Simulation summary

PET-OMat-S (machine-learned potential) run on hexagonal K3Ag3Bi2 (P-6m2) finished: formation energy = 0.00 eV/atom
SevenNet-l3i5 (machine-learned potential) run on orthorhombic W2PtNi (Pmmm) finished: formation energy = -0.09 eV/atom
PBEsol run on Bi3Cu3Sn2 (Pmm2) finished: formation energy = 0.18 eV/atom
PET-OMat-S (machine-learned potential) run on ZrHf3Si4 (Pmm2) (remark: doubtful: it relaxed to a cell whose proportions differ from the given one's by over 8%) finished: formation energy = -0.49 eV/atom
PBE run on orthorhombic ZrSiO4 (Cmmm) (remark: doubtful: it includes the strain energy of another functional's geometry) finished: formation energy = -2.82 eV/atom; vs experiment: ZrSiO4 (phase not stated): formation enthalpy -2033.4 kJ/mol (298 K)
SCAN run on rhombohedral In3AlAs3Sb (R3m) (remark: doubtful: it includes the strain energy of another functional's geometry) finished: formation energy = -0.29 eV/atom
r²SCAN run on tetragonal PbWO4 (I41/amd) finished: formation energy = -2.04 eV/atom; vs experiment: PbWO4 (I41/a): formation enthalpy -1121 kJ/mol (298 K, Kubaschewski's thermochemical tables)
PBEsol run on tetragonal ZrTiSe4 (P-4m2) finished: formation energy = -0.93 eV/atom
WC run on HgZnS2 (P63mc) finished: formation energy = -0.53 eV/atom
optB86b-vdW run on trigonal WSnS4 (P-3m1) finished: formation energy = -0.52 eV/atom
PBE run on tetragonal Ti2GaAl (P4/mmm) finished: formation energy = -0.44 eV/atom
PBEsol run on tetragonal LaAgSb2 (P4/nmm) finished: formation energy = -0.78 eV/atom